[WC] ZrAuAl [F-43m]: volume = 20.4 Å³ per atom
[GGA-PBEsol] bct Si [I4/mmm], under an applied pressure of 4 GPa (remark: without LO-TO splitting): top optical phonon = 561 cm⁻¹ [experiment: Si (diamond, Fd-3m) at ambient pressure: highest zone-centre phonon 519.5 cm⁻¹ (Raman)]
[MS2] YCo2Si2 [I4/mmm], constrained to the YAu2Si2 lattice: density of states within about 0.2 eV of the Fermi level = 0.613 states/eV per atom, spin polarisation near the Fermi level = -2.81 %, largest spin moment on one atom = 1.051 μB
[HLE16] KMgCuSe2 [P2/c], under an applied pressure of 4 GPa: mean electronic relative permittivity = 4.063, long-wavelength refractive index (mean over directions) = 2.016
[r2SCAN+D3(BJ)] Cu2CdHfSe2Te2 [Fmm2]: calculated band gap = 0.95 eV
[r²SCAN] CuNiSb2 [P-3m1]: density of states within about 0.2 eV of the Fermi level = 0.346 states/eV per atom, mean Fermi velocity = 7.856 10⁵ m/s, Drude plasma energy (mean over directions) = 6.211 eV, Drude plasma energy (in the basal plane) = 6.670 eV, Drude plasma energy (along c) = 5.170 eV, resistivity times mean free path, ρλ (mean over directions) = 11.78 10⁻¹⁶ Ω m²
[r2SCAN+D3(BJ)] S [P42/mnm] (remark: doubtful): volume = 22.6 Å³ per atom [experiment: S (Fddd): volume 26.15 Å³/atom (293 K, diffraction)]
[TM] CsRbLa2O4 [P-6m2], +3% equibiaxial strain in (0001): energy relative to the unstrained cell = 19.49 meV/atom, mean in-plane stress, positive in tension = 5.156 GPa
[HSE] LaCo2Al [R-3m]: lowest optical phonon at the zone centre (negative if imaginary) = 62.83 cm⁻¹
[SevenNet-l3i5 (machine-learned potential)] HoCo3B2 [P6/mmm], under uniaxial strain of +1.5% in the [11-20] direction: energy relative to the unstrained cell = 1.551 meV/atom, uniaxial stress, positive in tension = 3.012 GPa
[MACE-MPA-0 (machine-learned potential)] delafossite AgInO2 [R-3m], under uniaxial strain of +2% in the [11-20] direction: volume = 15.7 Å³ per atom [experiment: unstrained AgInO2 (R-3m): volume 14.63 Å³/atom (diffraction)]
[r²SCAN] BaNiRhP2 [I-4m2] (remark: without LO-TO splitting): top optical phonon = 363 cm⁻¹
[GGA-PBEsol] TaGeSe2 [P-6m2]: elastic constant C13 = 25.99 GPa, elastic constant C33 = 193.7 GPa, elastic constant C44 = 9.34 GPa, Drude plasma energy (mean over directions) = 3.841 eV, Drude plasma energy (in the basal plane) = 4.427 eV, Drude plasma energy (along c) = 2.247 eV
[r2SCAN+rVV10] Mo3Cr [Immm]: density of states within about 0.2 eV of the Fermi level = 0.611 states/eV per atom, mean Fermi velocity = 6.370 10⁵ m/s
[PET-OMat-S+D3(BJ) (machine-learned potential)] Ba2SeH2 [I4/mmm], -0.5% equibiaxial strain in (100): lowest optical phonon at the zone centre (negative if imaginary) = 68.42 cm⁻¹
[r²SCAN] Sr2As2O2Te3 [C2/m]: volume = 25.7 Å³ per atom
[LDA] Sn2Se3 [R-3m], constrained to the Sn2Te3 lattice (remark: without LO-TO splitting): top optical phonon = 174 cm⁻¹
[GGA-PBEsol] W4Si7Ge [Imm2]: energy of formation = -0.39 eV per atom
[GGA-PBEsol] LiScC [F-43m] (remark: without LO-TO splitting): top optical phonon = 521 cm⁻¹
[PET-MAD-S 1.6 (machine-learned potential)] SnGeSe4 [P-42c]: bulk modulus = 24 GPa
[HSE] PdNiAgIn2 [P3m1], under an applied pressure of 4 GPa: calculated band gap = 0.00 eV
[HSE] NiCrF6 [R-3]: density = 3.804 g/cm³, mean distance to the nearest neighbour = 1.840 Å, lattice constant a = 5.072 Å, lattice constant c = 13.21 Å, mean distance from the Cr site to its 6 nearest neighbours = 1.817 Å
[r²SCAN] K3AgCl4 [Cmmm], on the lattice of K3NaCl4: lowest optical phonon at the zone centre (negative if imaginary) = 26.85 cm⁻¹, mean electronic relative permittivity = 2.585, long-wavelength refractive index (mean over directions) = 1.608
[HISS] ZnGa2SnO6 [P-3m1]: calculated band gap = 2.08 eV
[HSE] GaAl3As3Sb [Cm], -1.5% equibiaxial strain in (100): lowest optical phonon at the zone centre (negative if imaginary) = 59.76 cm⁻¹
[HSE] RuPt2AuAl2 [P-4m2]: volume = 17.4 Å³ per atom
[r²SCAN] LaAgSSe [R-3m]: energy of formation = -1.58 eV per atom
[SevenNet-l3i5 (machine-learned potential)] YSc2AlN4 [Pm] (remark: without LO-TO splitting): top optical phonon = 662 cm⁻¹
[BEEF-vdW] SnGe2 [P-3m1], +1% equibiaxial strain in (0001): volume = 29.1 Å³ per atom
[HSE] L21 Co2FeAl, biaxially strained by -3% in the (001) plane, cell otherwise fixed: net moment = 1.25 μB per atom [experiment: unstrained Co2FeAl (Fm-3m): saturation moment per atom 1.35 μB (polycrystal, 4.2 K, SQUID magnetometry)]
[GGA-PBEsol] TaZr2Mn [Immm]: transverse speed of sound in a polycrystal = 2.275 km/s, elastic Debye temperature = 293.1 K
[MACE-MPA-0 (machine-learned potential)] Nb5Zn [Cmmm]: shear modulus (Hill average) = 41.55 GPa, Young's modulus (Hill average) = 114.9 GPa, Poisson's ratio (Hill average) = 0.382, longitudinal speed of sound in a polycrystal = 5.092 km/s, transverse speed of sound in a polycrystal = 2.223 km/s, elastic Debye temperature = 288.2 K